Calculated properties

compound & symmetry & system & functional & remark & result & measured \\
\hline
tetragonal intermetallic Fe$_{8}$Rh$_{3}$Pd & P4/nmm & - & r²SCAN & - & shear modulus 84 GPa; Young's modulus 219 GPa & - \\
orthorhombic intermetallic Y$_{6}$Fe$_{2}$Ga & Immm & - & r²SCAN & - & volume 25.5 Å³ per atom & - \\
tetragonal calcium yttrium cobalt carbide CaY$_{5}$Co$_{6}$C$_{6}$ & P$\bar{4}$m2 & - & r²SCAN & - & energy of formation -0.29 eV per atom & - \\
triclinic B$_{28}$C$_{3}$ & P1 & - & HSE06 & - & theoretical band gap 2.77 eV & - \\
La2GeTe4 & C2/m & - & r2SCAN+rVV10 & - & energy of formation -1.32 eV per atom & - \\
orthorhombic strontium vanadium oxide SrV$_{2}$O$_{5}$ & P2$_{1}$2$_{1}$2$_{1}$ & - & r2SCAN+U & - & theoretical least direct gap 0.80 eV & - \\
rhombohedral intermetallic Ni$_{9}$Pt$_{7}$ & R$\bar{3}$m & - & r²SCAN & - & net moment 0.59 μB per atom & - \\
monoclinic K$_{6}$MgPbS$_{12}$Sc$_{4}$ & P2/m & - & HSE06 & - & volume 23.5 Å³ per atom & - \\
orthorhombic tantalum palladium selenide TaPd$_{2}$Se$_{4}$ & Pmc2$_{1}$ & - & r2SCAN+rVV10 & - & density 7.87 g/cm³; energy above competing phases 36 meV/atom; cohesive energy 4.63 eV/atom; states at Fermi level 0.07 per eV per atom & - \\
triclinic potassium lithium tin nitride K$_{4}$LiSn$_{2}$N$_{3}$ & P1 & - & r²SCAN & - & volume 28.9 Å³ per atom & - \\
rhombohedral Ga$_{2}$GeSi$_{2}$Te$_{3}$ & R3m & - & optB86b-vdW & - & volume 27.8 Å³ per atom & - \\
tetragonal intermetallic Mn$_{2}$Ir & I4/mmm & - & r²SCAN & - & density 11.84 g/cm³; cohesive energy 4.92 eV/atom; states at Fermi level 0.33 per eV per atom & - \\
NiGa2ZrN4 & Pmmm & - & r²SCAN & the magnetic order is undecided & net moment 0.07 μB per atom & - \\
Hf6Zr3GeO20 & P-42m & - & HSE06 & - & volume 10.9 Å³ per atom & - \\
orthorhombic intermetallic La$_{2}$CoSn$_{4}$ & Amm2 & wavelength: 633, thickness: 10 & r2SCAN, for the best-conducting or the mean polarisation & above a zero of ε1 at 0.53 eV that is too damped to count & energy of the lowest plasmon for the best-conducting or the mean polarisation 13.18 eV & - \\
cubic strontium titanium vanadium oxide Sr$_{4}$TiV$_{3}$O$_{12}$ & Im$\bar{3}$m & - & r²SCAN & - & largest atomic moment 0.79 μB; magnetisation 0.15 T; lead of parallel spins over the best other order 10 meV per magnetic atom & - \\
tetragonal barium tantalum oxide Ba$_{3}$Ta$_{4}$O$_{12}$ & P4/mmm & - & r²SCAN & - & density 8.33 g/cm³; energy above competing phases 25 meV/atom; cohesive energy 7.00 eV/atom; states at Fermi level 0.20 per eV per atom & - \\
orthorhombic intermetallic BaNi$_{2}$Al & Cmme & - & the learned potential PET-OMat, at its own relaxed structure and not DFT's & - & volume in a learned potential, at its own relaxed structure 24.25 Å³ per atom; formation energy in a learned potential, at its own relaxed structures -0.345 eV per atom; energy above rivals in a learned potential, at its own relaxed structures 48 meV per atom & - \\
tetragonal H$_{4}$O$_{16}$Si$_{9}$ & I$\bar{4}$ & - & HSE06 & - & theoretical least direct gap 8.10 eV & - \\
monoclinic Cr$_{2}$O$_{11}$Si$_{4}$ & C2/m & - & r2SCAN+U+rVV10 & - & density 2.84 g/cm³; energy above competing phases 164 meV/atom & - \\
trigonal magnesium silicide Mg$_{22}$Si$_{25}$ & P$\bar{3}$ & spin-restricted & r²SCAN & - & energy of formation 0.00 eV per atom & - \\
triclinic scandium selenide Sc$_{3}$Se$_{5}$ & P$\bar{1}$ & - & r2SCAN+rVV10 & - & density 4.58 g/cm³; energy above competing phases 43 meV/atom; cohesive energy 5.08 eV/atom & - \\
Zr3O4NF & Amm2 & - & r²SCAN & - & volume 10.4 Å³ per atom & - \\
tetragonal intermetallic TiNbFe$_{4}$Sn$_{2}$ & P4/mmm & - & r²SCAN & - & energy of formation -0.08 eV per atom & - \\
tetragonal intermetallic Pd$_{2}$CuHg(101) surface & P4/mmm & - & r²SCAN & - & surface energy 1.33 J/m² & - \\
monoclinic Nb$_{2}$S$_{2}$Se & P2$_{1}$/c & - & r2SCAN+rVV10 & - & energy of formation -1.25 eV per atom & - \\
orthorhombic nickel indium oxide NiInO$_{3}$ & Cmcm & - & r2SCAN+U & - & net moment 0.00 μB per atom & - \\
rhombohedral mercury nickel oxide HgNiO$_{3}$ & R$\bar{3}$c & - & r²SCAN & - & volume 10.4 Å³ per atom & - \\
HgS & C2/c & - & r2SCAN+rVV10 & - & volume 24.3 Å³ per atom & HgS (F-43m): volume 25.05 Å³/atom (diffraction) \\
rhombohedral yttrium manganese germanide Y$_{2}$Mn$_{3}$Ge(0001) surface & R$\bar{3}$m & - & r²SCAN & - & work function 2.84 eV & - \\
tetragonal aluminum germanide Al$_{2}$Ge & I4/mmm & - & r²SCAN & - & density 4.17 g/cm³; energy above competing phases 221 meV/atom; cohesive energy 3.47 eV/atom; states at Fermi level 0.40 per eV per atom & - \\
tetragonal magnesium silicide Mg$_{5}$Si & P4/nmm & - & r²SCAN & - & energy of formation -0.08 eV per atom & - \\